First-principles data

## In₂SeS (space group Pm), uniaxial [100] strain of -1%
PBE+D3(BJ) results
remark: doubtful
orientationally averaged electronic relative permittivity εr,∞: 7.758
directionally averaged long-wavelength refractive index: 2.785

## CsCl-type CsBr
PBEsol results
orientationally averaged electronic relative permittivity εr,∞: 3.183
measured: electronic permittivity 2.78 (CsCl structure, 290 K)

## HfTiZr₂S₈ (space group I4̄2m)
PBE results
remark: doubtful
orientationally averaged electronic relative permittivity εr,∞: 13.62
directionally averaged long-wavelength refractive index: 3.691

## MgCdTe₂ (space group R3m)
PBE results
remark: doubtful
orientationally averaged electronic relative permittivity εr,∞: 6.934

## Cs₃Bi₂Br₉ perovskite, uniaxial [11̄00] strain of +1.5%
PBEsol results
orientationally averaged electronic relative permittivity εr,∞: 4.164
directionally averaged long-wavelength refractive index: 2.041

## InAlN₂ (space group P3m1)
PBE results
remark: doubtful
orientationally averaged electronic relative permittivity εr,∞: 6.304
directionally averaged long-wavelength refractive index: 2.511

## ScInGaN3 (space group P3m1), +2.25% uniaxial strain along [1-100]
PBE results
remark: doubtful
orientationally averaged electronic relative permittivity εr,∞: 7.647
directionally averaged long-wavelength refractive index: 2.765

## 2H-GaP
PBE results
remark: doubtful
orientationally averaged electronic relative permittivity εr,∞: 10.33
measured: GaP (F-43m): electronic permittivity 9.08

## wurtzite LiI, biaxially strained by -0.75% in the (0001) plane
PBE+D3 results
orientationally averaged electronic relative permittivity εr,∞: 3.261
directionally averaged long-wavelength refractive index: 1.806
ne − no: 0.008
measured: unstrained LiI (Fm-3m): refractive index 1.955 (at 589.3 nm); unstrained LiI (phase not stated): electronic permittivity 3.8 (from n squared)

## 6H-SiC (space group P63mc), started as P63mc (form 2)
r2SCAN results
orientationally averaged electronic relative permittivity εr,∞: 6.604
directionally averaged long-wavelength refractive index: 2.570
ne − no: 0.039
measured: electronic permittivity 6.7 (6H, 300 K), refractive index 2.7 (6H), size of the birefringence 0.043 (6-layer polytype, at 589 nm, Thibault's sodium-light value)

## InGaAl₂N₄ (space group P4̄2m), under +6.75% shear between [110] and [001]
PBE+D3(BJ) results
orientationally averaged electronic relative permittivity εr,∞: 5.689
directionally averaged long-wavelength refractive index: 2.385

## wurtzite CdS (space group P6₃mc), biaxially strained by +2.4% in the (0001) plane
PBEsol results
remark: doubtful
orientationally averaged electronic relative permittivity εr,∞: 6.348
directionally averaged long-wavelength refractive index: 2.519
measured: unstrained CdS (P63mc): electronic permittivity 5.23, refractive index 2.34 (low-intensity index)

## rutile MgF₂ (space group P4₂/mnm), biaxially strained by -2% in the (001) plane
PBEsol results
orientationally averaged electronic relative permittivity εr,∞: 2.040
directionally averaged long-wavelength refractive index: 1.428
ne − no: 0.017
measured: unstrained MgF2 (P42/mnm): refractive index 1.39 (at 500 nm, wavelength approximate), size of the birefringence 0.012 (single crystal, at 589.3 nm); unstrained MgF2 (rutile, P42/mnm): electronic permittivity 1.9

## KO₃Cl (space group R3m), using the KO₃Br cell parameters
PBEsol results
orientationally averaged electronic relative permittivity εr,∞: 2.288
directionally averaged long-wavelength refractive index: 1.513
ne − no: -0.120
measured: unstrained KO3Cl (P21/m): size of the birefringence 0.115 (at 589 nm); unstrained KO3Cl (monoclinic, P21/m): refractive index 1.409 (at 589 nm, lower of two listed indices)

## vacancy-ordered double perovskite Rb₂SnCl₆ (space group Fm3̄m)
PBE+D3(BJ) results
orientationally averaged electronic relative permittivity εr,∞: 2.932
directionally averaged long-wavelength refractive index: 1.712
ne − no: 0.000
measured: refractive index 1.665 (powder, at 589 nm, grain immersion in white light)

## SiSSe (space group P3m1), under +1.5% shear between [11̄00] and [0001]
LDA results
orientationally averaged electronic relative permittivity εr,∞: 8.990
directionally averaged long-wavelength refractive index: 2.998

## BP (space group F4̄3m), using the BAs cell parameters
PBE results
orientationally averaged electronic relative permittivity εr,∞: 9.440
directionally averaged long-wavelength refractive index: 3.072
ne − no: 0.000
measured: unstrained BP (F-43m): refractive index 3.1 (at 589 nm); unstrained BP (zinc-blende, F-43m): electronic permittivity 8.2

## anatase TiO₂ (space group I4₁/amd), under +4.5% shear between [110] and [001]
PBEsol results
orientationally averaged electronic relative permittivity εr,∞: 6.720
directionally averaged long-wavelength refractive index: 2.592
measured: unstrained TiO2 (anatase, I41/amd): electronic permittivity 6.25 (at 600 nm), refractive index 2.49 (visible)

## elpasolite (K₂NaAlF₆), biaxially strained by +1.5% in the (111) plane
PBE+D3(BJ) results
orientationally averaged electronic relative permittivity εr,∞: 1.955
directionally averaged long-wavelength refractive index: 1.398
ne − no: 0.000
measured: unstrained K2NaAlF6 (Fm-3m): refractive index 1.376 (at 589 nm)

## PbSiO₃ (space group Pm3̄m), biaxially strained by +1.6% in the (111) plane
PBE results
orientationally averaged electronic relative permittivity εr,∞: 6.005
directionally averaged long-wavelength refractive index: 2.450
ne − no: 0.002
softest optical mode frequency at q = 0 (negative if unstable): -53.99 1/cm
measured: unstrained PbSiO3 (alamosite, P2/c): size of the birefringence 0.021 (single crystal, at 589 nm); unstrained PbSiO3 (monoclinic): refractive index 1.961 (at 589 nm, anisotropic crystal)

## Al₄SbAs₃ (space group P4̄3m)
PBE results
remark: doubtful
orientationally averaged electronic relative permittivity εr,∞: 10.56

## PbSi₅N₈ (space group R3̄m)
PBEsol+D3(BJ) results
remark: doubtful
orientationally averaged electronic relative permittivity εr,∞: 6.206
directionally averaged long-wavelength refractive index: 2.491

## MgTe (space group Fm-3m)
PBEsol results
orientationally averaged electronic relative permittivity εr,∞: 8.901
directionally averaged long-wavelength refractive index: 2.983
ne − no: 0.000

## B2 KBr, P = 8 GPa
PBEsol results
orientationally averaged electronic relative permittivity εr,∞: 3.382
directionally averaged long-wavelength refractive index: 1.839
ne − no: 0.000
measured: KBr (Fm-3m) at ambient pressure: refractive index 1.56 (at 632 nm); KBr (rock-salt, Fm-3m) at ambient pressure: electronic permittivity 2.33 (square of optical refractive index)

## rock-salt LiH, biaxially strained by -2% in the (111) plane
LDA results
orientationally averaged electronic relative permittivity εr,∞: 4.967
measured: unstrained LiH (Fm-3m): electronic permittivity 3.6 (low temperature)

## ScAlO₃ (space group R3c), biaxially strained by +3% in the (0001) plane
LDA results
orientationally averaged electronic relative permittivity εr,∞: 4.344
directionally averaged long-wavelength refractive index: 2.084
ne − no: -0.086

## SrHF (space group F4̄3m)
PW91 results
orientationally averaged electronic relative permittivity εr,∞: 2.761
directionally averaged long-wavelength refractive index: 1.662
ne − no: 0.000

## zinc-blende InP (space group F-43m)
PBEsol results
remark: doubtful
orientationally averaged electronic relative permittivity εr,∞: 12.98
directionally averaged long-wavelength refractive index: 3.602
measured: electronic permittivity 9.6 (cubic), refractive index 3.549 (at 619.9 nm, spectroscopic ellipsometry)

## cubic SrTiO3 (space group Pm-3m)
PBEsol results
orientationally averaged electronic relative permittivity εr,∞: 6.357
measured: electronic permittivity 6.2 (from n squared)

## MgZnO₂ (space group P4̄m2), biaxially strained by +1.5% in the (001) plane
PBE+U+D3(BJ) results
orientationally averaged electronic relative permittivity εr,∞: 3.730

## defect chalcopyrite CdIn₂Te₄ (space group I4̄), uniaxial [001] strain of -0.8%
PBEsol results
remark: doubtful
orientationally averaged electronic relative permittivity εr,∞: 10.41
directionally averaged long-wavelength refractive index: 3.227

## Sr2OTe (space group R-3m)
PBE results
remark: doubtful
orientationally averaged electronic relative permittivity εr,∞: 5.883